DFT results

Within GGA-PBEsol, ZrSc$_3$N$_4$ (Cmmm) is found to have an electron-phonon interaction constant lambda of 0.275 and an electronic mean free path ℓ at room temperature of 16.45 nm.

BiAlO3 (P4mm) (at 5 GPa) was studied in HSE06, where its computed VBM–CBM gap equals 2.87 eV.

Ag$_2$Y (I4/mmm) was studied in GGA-PBEsol, where its room-temperature resistivity equals 10.6 uOhm cm.

GaAl5P5As (Cm) was studied in SCAN+rVV10, where its computed VBM–CBM gap equals 1.75 eV.

PdNbGe (P-6m2) was studied in PET-OMat-S (machine-learned potential), where its ΔH$_f$ equals -0.39 eV atom⁻¹.

Within HSEsol, Ga$_2$Sc$_6$N (Fm-3m) is found to have a density of states within about 0.2 eV of the Fermi energy of 0.712 states/eV per atom.

SnNiCu (P4/nmm) was studied in MACE-MPA-0 (machine-learned potential) (remark: without LO-TO splitting), where its maximum zone-center phonon frequency (no LO-TO splitting) equals 190 cm⁻¹.

Within r²SCAN, InHf$_4$C$_2$As (P-6m2) is found to have a basal-plane resistivity due to electron-phonon scattering at room temperature of 15.62 uOhm cm, a c-axis resistivity due to electron-phonon scattering at room temperature of 78.35 uOhm cm, an electron-phonon interaction constant lambda of 0.338 and an electronic mean free path ℓ at room temperature of 7.903 nm.

Within r2SCAN+D3(BJ)-ATM, PdLa$_3$Ba (I4mm) (on the lattice of BaSr3Pd) is found to have a density of states within about 0.2 eV of the Fermi energy of 2.115 states/eV per atom.

Mg$_2$GeSiN$_4$ (I-4) was studied in r²SCAN, where its effective mass of electrons equals 0.35 m_0.

Within MN12-SX, Pd$_2$ZrSr (P4/mmm) is found to have a computed VBM–CBM gap of 0.00 eV.

Within r²SCAN, ZnHf$_2$N (Cmcm) is found to have an average volume per atom of 15.0 Å³ per atom.

Within SevenNet-l3i5 (machine-learned potential), Li$_2$RbF$_3$ (Immm) (remark: without LO-TO splitting) is found to have a maximum zone-center phonon frequency (no LO-TO splitting) of 431 cm⁻¹.

MgIn2Se4 (I-42m) was studied in r²SCAN, where its average volume per atom equals 28.7 Å³ per atom.

SnZn$_4$Te$_5$ (R-3m) was studied in GGA-PBEsol (remark: without LO-TO splitting), where its maximum zone-center phonon frequency (no LO-TO splitting) equals 158 cm⁻¹.

Within HSE06, SnAl$_4$ (I4/m) is found to have an average volume per atom of 18.6 Å³ per atom.

PtPdCl$_6$ (R-3) was studied in rev-vdW-DF2 (remark: without LO-TO splitting), where its maximum zone-center phonon frequency (no LO-TO splitting) equals 303 cm⁻¹.

Within r²SCAN, CuHg$_4$ (I4/mmm) is found to have a ΔH$_f$ of 0.14 eV atom⁻¹.

Within LDA, barium disilicide (P6/mmm) (+1% uniaxial strain along [11-20]) (remark: without LO-TO splitting) is found to have a maximum zone-center phonon frequency (no LO-TO splitting) of 438 cm⁻¹. As measured, BaSi2 (orthorhombic, Pnma) has a highest zone-centre phonon of 486 cm⁻¹ (film, Raman microscopy).

CdSnSe$_2$ (Pmmn) (on the lattice of SnZnSe2) was studied in r²SCAN (remark: doubtful), where its absorption index k at 589 nm equals 1.879.

Al$_2$IrRu$_3$Ti$_2$ (I-4m2) was studied in GGA-PBEsol, where its incompressibility equals 237 GPa.

AlB2-type scandium diboride (P6/mmm) was studied in r²SCAN, where its ΔH$_f$ equals -0.92 eV atom⁻¹. When it is measured, the formation enthalpy is -63.3 kcal/mol, or -0.915 eV/atom (298 K).

HgLiCsF$_6$ (P3m1) was studied in r²SCAN (remark: doubtful: two programs disagree under PBEsol), where its unit cell dimension c equals 5.753 Å.

Within GGA-PBEsol, Ba4Po3S (Pm-3m) is found to have a second-order elastic constant C$_{44}$ of 11.11 GPa, a polycrystalline Poisson's ratio ν (Hill average) of 0.263, an isotropic aggregate V$_P$ of 3.017 km s⁻¹, a polycrystalline transverse sound velocity of 1.711 km s⁻¹ and a Debye temperature from elastic constants of 163.5 K.